Simulation summary

With HSE06, we obtain for monoclinic Cu2GeS3 a calculated band gap of 1.35 eV. In the lab, it shows a band gap of 1.59 eV (exciton photoluminescence). Calculations on orthorhombic CuIn2Sn2 (#42) with r2SCAN (remark: doubtful: it relaxed to a cell whose proportions differ from the given one's by over 8%) yield a calculated band gap of 0.00 eV. With HSE03, we obtain for orthorhombic ZrPtZn (#63) a calculated band gap of 0.00 eV. With HSEsol, we obtain for monoclinic ordered Sn0.5Ge0.5 (#12) (at a pressure of 4 GPa) a calculated band gap of 0.45 eV. Calculations on triclinic BeCdGeS3O (#1) with HSE06 yield a calculated band gap of 2.99 eV. Calculations on rhombohedral CaMgPH (#166) (-1% (11-20) biaxial strain) with HSE03 yield a calculated band gap of 1.84 eV. Calculations on rhombohedral Ti2GeC (#160) with HISS yield a calculated band gap of 0.00 eV. Experiment gives Ti2GeC (P63/mmc) a band gap of 0 eV (a metal, no gap). Calculations on trigonal ordered In0.375Ga0.625Se0.625S0.375 (#156) with HSE06+D3(BJ) yield a calculated band gap of 1.63 eV. With PBEsol, we obtain for monoclinic ordered SrSb2.5As0.5 (#8) a calculated band gap of 0.00 eV. With rVV10, we obtain for rhombohedral WSTe (#160) (+1% (0001) biaxial strain) a calculated band gap of 0.24 eV. Calculations on CaAuP (Cmcm) with PBEsol yield a calculated band gap of 0.00 eV. With optB86b-vdW, we obtain for monoclinic SrCaPbSnO6 (#7) a calculated band gap of 1.45 eV. Calculations on SrCa2As2 (P-3m1) (+2.4% biaxial strain in the (0001) plane, other dimensions held) with HSE06 yield a calculated band gap of 2.10 eV. With mBJ, we obtain for tetragonal Mg2ZnO3 (#139) (uniaxially strained by +1.2% along [110]) a calculated band gap of 4.27 eV. With r2SCAN, we obtain for tetragonal Ba2InO4 (#139) a calculated band gap of 0.00 eV. Calculations on tetragonal RhNiP (#129) with vdW-DF3-opt1 yield a calculated band gap of 0.00 eV. With HSE06, we obtain for hexagonal YSH (#187) (+0.8% (11-20) biaxial strain) a calculated band gap of 2.60 eV. With HSE06, we obtain for Mo2Rh (Cmme) a calculated band gap of 0.00 eV. With HSE06, we obtain for orthorhombic ordered Ta0.5Nb0.5As0.25Sb0.75 (#25) a calculated band gap of 0.00 eV. With r2SCAN, we obtain for CaGeF6 (R-3) (on the lattice of SrGeF6) a calculated band gap of 7.37 eV. Calculations on monoclinic In3Ga3Sb2P4 (#8) with mTASK yield a calculated band gap of 0.92 eV. With r2SCAN, we obtain for trigonal MgZrTeO6 (#149) a calculated band gap of 3.05 eV. With HSE06, we obtain for T′-La2CuO4 (-0.75% (100) biaxial strain) a calculated band gap of 0.00 eV. Calculations on hexagonal LuCuO2 (#194) with LDA yield a calculated band gap of 2.57 eV. Calculations on rhombohedral Na3TiF7 (#160) with GW (G₀W₀@r2SCAN) yield a calculated band gap of 8.35 eV. With DD-r2SCANH, we obtain for monoclinic RbLiCd3O4 (#8) (+1% [010] uniaxial strain, lateral dimensions fixed) a calculated band gap of 2.85 eV. With r2SCAN0, we obtain for cubic Na3AgI3Br (#221) a calculated band gap of 3.12 eV. Calculations on monoclinic AsSeCl (#11) with vdW-DF3-opt2 yield a calculated band gap of 1.05 eV. Calculations on tetragonal MgGe3O4 (#107) with r2SCAN+rVV10 yield a calculated band gap of 2.07 eV. Calculations on SrZnO2 (Cmcm) (on the lattice of BaZnO2) with r2SCANh yield a calculated band gap of 2.97 eV. As measured, SrZnO2 (Pnma) has a band gap of 3.95 eV (nanostructure, optical absorption edge). With r2SCAN, we obtain for orthorhombic ordered SnSe0.75Te0.25 (#65) (in the Pb4Se3Te lattice) a calculated band gap of 0.00 eV. With GW (G₀W₀@r2SCAN), we obtain for rhombohedral ordered GaTe0.5Se0.5 (#160) a calculated band gap of 1.45 eV. Measurements on GaTe0.5Se0.5 (alloy, monoclinic, C2/m) find a band gap of 1.8 eV (nanostructure, photoluminescence).